formula, space group, case, experimental value, theory, remark, result
AuK₃S₂, #167, -, -, r²SCAN, -, average high-frequency dielectric constant 3.323; long-wavelength index of refraction (isotropic average) 1.823; birefringence Δn (ne − no) 0.316
InNa₃P₂, #72, -1% biaxial strain in the (001) plane, -, r²SCAN, without LO-TO splitting, highest phonon wavenumber at q = 0 (without LO–TO splitting) 296 1/cm
Cl₅GaH₂, #1, -, -, HSE06+D3(BJ), doubtful, hole eff. mass (directional harmonic avg.) 2.438 m_e
Ga₂MgSe₄, #111, on the lattice of MgAl2Se4, "unstrained Ga2MgSe4 (defect chalcopyrite-like, tetragonal, I-4): band gap 2.96 eV (powder, 300 K, UV-Vis-NIR diffuse reflectance)", HSE, -, calculated electronic band gap 2.28 eV
Ag₂BGaSe₂Te₂, #5, -, -, HSE12s, doubtful: it includes the strain energy of another functional's geometry, ΔE_mix vs. I4̄ Ag₂GaBSe₄ and I4̄ Ag₂GaBTe₄ 11.34 meV/atom
GeO₆Ru₂, #162, -, -, GGA-PBEsol, -, wavenumber of the lowest-lying optical phonon at the Brillouin zone centre (negative if imaginary) 110.9 1/cm
HgSc₈ZnZr₂, #139, -, -, HSE, without LO-TO splitting, highest phonon wavenumber at q = 0 (without LO–TO splitting) 222 1/cm
Al₂InP₃, #119, +2% biaxial strain in the (001) plane, -, r²SCAN, -, a 4.044 angstrom; unit-cell parameter c 16.50 angstrom; crystal density 3.220 g/cc; average nearest-neighbour interatomic distance 2.421 angstrom; distance from aluminum to the closest atom in its first coordination shell 2.394 angstrom; longest Al bond length in the first coordination shell 2.406 angstrom